DFT results

galena (PbS) (Fm-3m), (110) surface, 6.3 Å film | r²SCAN | work function φ 4.28 eV [observed: PbS (Fm-3m): work function 4.8 eV]
trigonal TaNbC (P3m1, #156), (11-20) slab, 4.7 Å thick film | PBE | work function φ 3.53 eV
TaNbC2 (P4/mmm), (110) surface, 6.7 Å film | PBEsol | work function φ 3.56 eV
trigonal ScGaS3 (P3m1, #156), 2D sheet, 2 layers thick | LDA (remark: doubtful) | work function φ 3.89 eV
orthorhombic Ta2NbC3 (Immm, #71), (001) slab, 14.1 Å thick film | PBEsol | work function φ 4.22 eV
orthorhombic InSe (Pnnm, #58), (010) slab, 5.5 Å thick film | PBEsol | work function φ 4.60 eV [observed: InSe (R3m): work function 4.5 eV ((001) face, XPS secondary-electron cutoff)]
fcc Cu, (311) slab, 8.5 Å thick film | LDA | work function φ 4.78 eV [observed: work function 4.42 eV ((311) face)]
tetragonal AuTl2 (I4/mcm, #140), (101) slab, 11.4 Å thick film | optB88-vdW | work function φ 3.63 eV
Cu2Sb-type MnAlGe (P4/nmm, #129), (001) slab, 11.7 Å thick film | PBE | work function φ 4.46 eV
tetragonal NiAg2Al3 (P4/mmm, #123), (110) slab, 4.2 Å thick film | r²SCAN | work function φ 4.41 eV
bcc Nb, (111) slab, 5.6 Å thick film | rev-vdW-DF2 | work function φ 3.83 eV [observed: work function 4.36 eV (bcc, single crystal, (111) face)]
NiAg2Cu2Al5 (Cm), (010) surface, 8.2 Å film | PBE | work function φ 4.59 eV
L10 MnGa (P4/mmm, #123), (110) slab, 15.3 Å thick film | PBE | work function φ 4.54 eV
tetragonal Fe2CoNi (P4/mmm, #123), (110) slab, 8.2 Å thick film | AM05 | work function φ 4.45 eV
orthorhombic Hf2ZrCN2 (Imm2, #44), (010) slab, 9.1 Å thick film | PBEsol | work function φ 2.57 eV
orthorhombic Nb2W3 (Fmmm, #69), (010) slab, 9.0 Å thick film | PBEsol | work function φ 4.69 eV
rhombohedral Zr3Te2S (R32, #155), (10-10) slab, 9.2 Å thick film | HSE03 | work function φ 3.58 eV
tetragonal Ca2CuO2Cl2 (I4/mmm, #139), (100) slab, 7.7 Å thick film | PBE | work function φ 5.03 eV
tetragonal NaGa4 (I4/mmm, #139), (100) slab, 4.2 Å thick film | r²SCAN | work function φ 3.67 eV
CoNiAl (P3m1), (11-20) surface, 6.5 Å film | PBE | work function φ 4.35 eV
monoclinic Ru5Rh (C2/m, #12), (100) slab, 6.5 Å thick film | PBEsol | work function φ 5.30 eV
δ′-NbN, (10-10) slab, 7.7 Å thick film | PBEsol | work function φ 3.70 eV [observed: NbN (phase not stated): work function 3.92 eV]
Hf2Zr2S4Te3Se, 2D sheet | PBE | work function φ 5.05 eV
IrCu (P-6m2), (11-20) surface, 6.6 Å film | WC | work function φ 4.79 eV